Computed values

Compound; Space group; Case; experimental value; Theory; Remark; ΔHf [eV/atom]
NiHfF6; Fm-3m; -; -; PBEsol; doubtful: it includes the strain energy of another functional's geometry; -2.93
SnSSe; -; sheet; -; MS2; -; -0.45
Ta2Si3C4Ge; P3m1; -; -; rev-vdW-DF2; -; 0.01
Al2Rh; P4/mmm; -; -; r²SCAN; -; -0.76
Rb4AgInH8; Cmmm; -; -; PBE; -; 0.07
LiNbO3-type lithium tantalate; -; -; formation enthalpy -1419.2 kJ/mol (hexagonal, 298 K); PBEsol; doubtful; -2.79
TiSnS2Se2; P2/m; -; -; PBE+D3(BJ); -; -0.78
ordered HfSi0.5Ge0.5; Pmma; -; -; PBE; -; -0.46
WMoS2Te2; P-6m2; -; -; LDA; doubtful: it includes the strain energy of another functional's geometry; -0.48
SnGeO4; Cmmm; -; -; revPBE; -; -1.29
Cd3Be2S5; R3m; -; -; PBE; -; -0.67
Al2PSb; R3m; -; -; PBEsol; -; -0.27
BaPbO3; Imma; started as Imma; -; MACE-MPA-0 (machine-learned potential); -; -1.85
TaSbS5; I4mm; -; -; PBEsol; -; -0.16
Ba2HfNbO6; P4/mmm; -; -; r²SCAN; doubtful: it includes the strain energy of another functional's geometry; -3.44
AgCu4NiSn2; Pm; -; -; r²SCAN; -; 0.04
GaYO3; R-3c; -; -; PBE; -; -2.62
TaV7N8; Fmm2; -; -; PET-OMat-S (machine-learned potential); -; -1.21
NaLiCrF5; P-1; -; -; PBE+U; -; -3.13
InGaPAs; Pmm2; -; -; LDA; -; -0.26
Ti4Nb2CN5; P-3m1; -; -; PBEsol; -; -1.52
CoPdNiSi6; Imm2; -; -; r²SCAN; -; -0.33
HgCd2S3; P63mc; -; -; PBE+D3; -; -0.71
α-molybdenum ditelluride; -; -; MoTe2 (P21/m): formation enthalpy -84 kJ/mol (powder, 298.15 K, quoted from O'Hare and Hope); SevenNet-l3i5 (machine-learned potential); doubtful: it includes the strain energy of another functional's geometry; -0.30
NaNdZr2O6; Fm-3m; -; -; PBE; -; -2.98
AuScCl4; C2/m; -; -; PBE; doubtful: it includes the strain energy of another functional's geometry; -1.39
BiSbTe3; Cc; -; -; PBEsol; doubtful: it includes the strain energy of another functional's geometry; -0.02
FeNiSn2; P6/mmm; -; -; PET-OMat-S (machine-learned potential); -; -0.12
CuAl3; Pm-3m; -; -; PET-MAD-S 1.6 (machine-learned potential); -; -0.06
AuCuP; P4/nmm; -; -; PBEsol; -; 0.21
Al5P4Bi; I-4; -; -; revPBE+D3; -; -0.48
CoPtNi6; Fm-3m; -; -; PBEsol; -; -0.01